Computed values

GFN1-xTB (tight binding) predicts that h-boron nitride [P6_3/mmc] (-0.5% uniaxial deformation along [11-20]) has a calculated smallest valence-to-conduction band gap at the same k-point of 4.044 eV. Experimentally, BN (hexagonal (layered), P63/mmc) has a smallest direct gap of 6.42 eV (film, 300 K, photocurrent excitation spectroscopy).

DFT-HSE06 predicts that orthorhombic SnSi2Ge3 [Imm2] has a calculated smallest valence-to-conduction band gap at the same k-point of 1.100 eV and a direction-averaged hole mass mh (harmonic mean) of 0.128 m0.

GW (G₀W₀@PBE) predicts that Cu3TaSe4 [P-43m] has a calculated smallest valence-to-conduction band gap at the same k-point of 1.270 eV.

SCAN gives monoclinic Si6CSn2Ge3 [C2] (-1.6% isotropic strain within the (001) plane) (remark: doubtful: the gap is so narrow that the bands may be crossed or inverted) a calculated smallest valence-to-conduction band gap at the same k-point of 0.086 eV.

DFT-HSE06 gives triclinic LuMoO4Cl [P-1] ((001) in-plane biaxial strain of +2%, no out-of-plane cell relaxation) a calculated smallest valence-to-conduction band gap at the same k-point of 4.239 eV.

DFT-HSE06 gives CuGaBr4 [I-4] (on the lattice of CuAlBr4) a calculated smallest valence-to-conduction band gap at the same k-point of 3.410 eV.

r2SCANh predicts that orthorhombic K5H4Br [Immm] (at the lattice parameters of K5H4Cl) has a calculated smallest valence-to-conduction band gap at the same k-point of 4.732 eV.

RS-DDH gives tetragonal KMgBi [P4/nmm] (under 2 GPa pressure) a calculated smallest valence-to-conduction band gap at the same k-point of 1.346 eV. Experiment gives KMgBi (P4/nmm) at ambient pressure a band gap of 0.02 eV (single crystal, 5.2 K, scanning tunnelling spectroscopy).

DFT-HSE06 predicts that chalcopyrite silver aluminum disulfide has a calculated smallest valence-to-conduction band gap at the same k-point of 3.195 eV. Measurements on it find a band gap of 3.13 eV (single crystal, room-temperature gap).

DFT-HSE06 predicts that rhombohedral MgZn4Se5 [R3m] has a calculated smallest valence-to-conduction band gap at the same k-point of 2.529 eV and a direction-averaged hole mass mh (harmonic mean) of 0.352 m0.

DFT-HSE06 predicts that rhombohedral Cd2Zn3Se5 [R3m] has a calculated smallest valence-to-conduction band gap at the same k-point of 1.749 eV.

DFT (LDA) gives dolomite-type CdMgC2O6 [R-3] a calculated smallest valence-to-conduction band gap at the same k-point of 4.728 eV.

DFT-PBEsol gives tetragonal ScAgF4 [P4/mmm] a calculated smallest valence-to-conduction band gap at the same k-point of 2.605 eV.

DD-PBE0 predicts that rhombohedral MgCdO2 [R-3m] (-1% isotropic strain within the (0001) plane) has a calculated smallest valence-to-conduction band gap at the same k-point of 3.764 eV.

TASK predicts that rhombohedral K2H6PbO6 [R-3] has a calculated smallest valence-to-conduction band gap at the same k-point of 3.428 eV.

r2SCAN0 gives tetragonal AuCuAl2Se4 [I-4] (strained +2.25% in shear between [100] and [001]) a calculated smallest valence-to-conduction band gap at the same k-point of 2.657 eV.

DFT-HSE06 gives monoclinic InAl4BiSb4 [Cm] a calculated smallest valence-to-conduction band gap at the same k-point of 1.388 eV.

HISS gives tetragonal Cd4HgS4Te [I-4m2] a calculated smallest valence-to-conduction band gap at the same k-point of 1.471 eV.

DD-RSH-CAM gives trigonal SrCa2P2 [P-3m1] a calculated smallest valence-to-conduction band gap at the same k-point of 2.959 eV.

AM05 predicts that calcia (CaO) has a calculated smallest valence-to-conduction band gap at the same k-point of 3.965 eV. When it is measured, the smallest direct gap is 6.88 eV (NaCl type, single crystal, 2 K, direct gap at X point).

AM05 predicts that orthorhombic B2NP [Pmn2_1] (-0.75% uniaxial deformation along [010]) has a calculated smallest valence-to-conduction band gap at the same k-point of 0.715 eV.

DFT-PBEsol predicts that GaN [P42/mnm] has a calculated smallest valence-to-conduction band gap at the same k-point of 1.894 eV. Measurements on GaN (2H, P63mc) find a band gap of 3.44 eV (direct).

DFT-HSE06 gives Ag4Zn2Si2Se3S5 [P1] (+4.5% uniaxial strain along [100], other dimensions held) a calculated smallest valence-to-conduction band gap at the same k-point of 2.431 eV.

DFT-HSE06 predicts that orthorhombic KNaAu2S2 [Amm2] has a calculated smallest valence-to-conduction band gap at the same k-point of 3.015 eV, a direction-averaged hole mass mh (harmonic mean) of 0.902 m0, a polycrystalline shear modulus in the Voigt-Reuss-Hill approximation of 4.47 GPa, an E_Hill of 11.89 GPa, a polycrystalline Poisson's ratio ν (Hill average) of 0.331 and a polycrystalline P-wave velocity of 1.822 km s⁻¹.